First-principles data

With PBEsol, we obtain for ZrTi4N6 (C2/m) a net spin moment of 0.00 μB/atom.
Calculations on TmAl (Cmcm) with r2SCAN+rVV10 yield an atomic volume of 23.0 Å3/atom.
Calculations on a (100)-oriented surface of mariinskite (BeCr2O4) with r2SCAN+U yield a surface energy σ of 2.12 J/m2.
With r2SCAN, we obtain for Mn2GeO4 (Imma) a net spin moment of 0.00 μB/atom.
With HSE06, we obtain for monoclinic ZrMo2O8 (C2/c) a net spin moment of 0.00 μB/atom.
With r2SCAN+rVV10, we obtain for the (111) surface of LiMgAs (F-43m) (remark: may be polar) a surface energy σ of 0.82 J/m2.
Calculations on Tb4HgS2 (R-3m) with r2SCAN yield a B_0 of 72 GPa.
Calculations on N-Nb2O5 (C2/m) with a search for hops corrected in HSE06 (with a learned potential, which alone relaxed some or all structures) (remark: here with no correction for the supercell's size) yield a HSE06 hybrid-functional diffusion barrier of oxygen vacancies along the easiest route of 0.80 eV.
Calculations on Li2W2O7 (P-1) with r2SCAN yield a density ρ of 6.03 g cm⁻³, a decomposition energy (negative if stable) of -3 meV atom⁻¹ and a cohesive energy E_c of 5.93 eV/atom.
With r2SCAN+rVV10, we obtain for Pb5Bi4 (P21/m) a density ρ of 10.64 g cm⁻³, a decomposition energy (negative if stable) of 33 meV atom⁻¹, a cohesive energy E_c of 2.82 eV/atom and a DOS(E_F) of 0.45 per eV per atom.
Calculations on a neutral nitrogen-site vacancy in ScTi4N5 (Immm) with r2SCAN yield a vacancy-induced change in total magnetic moment of 0.00 Bohr magnetons.
Calculations on Ba5GaI4 (I4/m) with r2SCAN+rVV10 yield a modulus of rigidity of 10 GPa and a Young's modulus of 26 GPa.
With r2SCAN, we obtain for Bf-TiB a density ρ of 4.60 g cm⁻³, a cohesive energy E_c of 6.33 eV/atom and a DOS(E_F) of 0.464 per eV per atom. In experiments on TiB (Pnma), the density is 4.56 g/cm³ and the cohesive energy is 279 kcal/mol (298 K).
With r2SCAN, we obtain for CrB-type HfPt a formation energy per atom of -1.24 eV/atom. Experiment gives it a formation enthalpy of -226 kJ/mol, or -1.171 eV/atom (experimental value quoted from Gachon et al.).
With HSE06, we obtain for ScVO4 (Cmcm) a theoretical energy gap of 4.63 eV. Experiment gives ScVO4 (I41/amd) an optical gap of 3.49 eV (77 K, lowest band of the luminescence excitation spectrum).
Calculations on Sr2CrO4 (I4/mmm) with r2SCAN+U yield a theoretical energy gap of 0.77 eV.
Calculations on rock-salt ZrS (non-spin-polarized) with r2SCAN yield a density ρ of 5.74 g cm⁻³, a cohesive energy E_c of 5.88 eV/atom and a DOS(E_F) of 0.658 per eV per atom.
With r2SCAN+rVV10, we obtain for Sc2GeS (I41/amd) a density ρ of 4.20 g cm⁻³, a decomposition energy (negative if stable) of 7 meV atom⁻¹, a cohesive energy E_c of 5.46 eV/atom and a DOS(E_F) of 0.16 per eV per atom.
With r2SCAN+rVV10, we obtain for YRu2SiC (Cmcm) an atomic volume of 14.8 Å3/atom.
With the study of a defect (r2SCAN+rVV10, along one configuration coordinate), we obtain for magnesium incorporated on the scandium sublattice in Ba3ScBi3 (Cmce) a FWHM of the defect emission band at 300 K of 0.24 eV and a total Huang-Rhys (HR) factor of the defect centre of 14.8.
Calculations on Pt2Ge5 (C2/c) with LDA yield a density ρ of 10.41 g cm⁻³, a decomposition energy (negative if stable) of 52 meV atom⁻¹ and a DOS(E_F) of 0.24 per eV per atom.
Calculations on MgCd (Pmma) with r2SCAN yield a net spin moment of 0.00 μB/atom.
Calculations on PbSnTe2 (R-3m) with r2SCAN+rVV10 yield a density ρ of 7.32 g cm⁻³, a decomposition energy (negative if stable) of 5 meV atom⁻¹ and a cohesive energy E_c of 3.28 eV/atom.
Calculations on the (11-1) surface of Cd2InBi5 (Cm) with r2SCAN+rVV10 yield a surface energy σ of 0.40 J/m2.
Calculations on Sr2Ti3Ta4O18 (P21/c) with an optimally tuned hybrid (PBE-based, with a spin-orbit correction) yield a theoretical E_g,dir − E_g,fund (OT hybrid functional) of 0.08 eV.
With DD-r2SCANH with spin-orbit coupling, we obtain for AgMgGaTe3 (Cm) a bandgap difference (lowest direct − fundamental, DD-r2SCANH) of 0.00 eV.
Calculations on Ag2ZnGeSe4 (I-4) with HSE06 yield a theoretical energy gap of 1.26 eV.
Calculations on BaAuSb(11-24) (P63/mmc) with r2SCAN yield a surface energy σ of 0.57 J/m2.
Calculations on a neutral zinc-site vacancy in Zn5SeS4 (I-4) (zinc chemical potential at its upper limit) with r2SCAN yield a defect formation energy of 4.38 eV.
With the study of a defect (r2SCAN, against HSE06's band edges), we obtain for interstitial Zn in BaMgO2 (P3121) a formation energy of the defect with the Fermi level at mid-gap, under growth conditions that favour it of 1.28 eV and an interstitial E_f at E_F = E_g/2 (elemental chemical potential) of 1.19 eV.
With the study of adsorption in the RPA (on RPBE's orbitals and structures), we obtain for the (0001) surface of HfNiGa (P-62m) an E(top) − E(best other site) for H in the RPA of 0.30 eV.
With r2SCAN, we obtain for K2MgMoO2(PO4)2 (P1) a net spin moment of 0.00 μB/atom.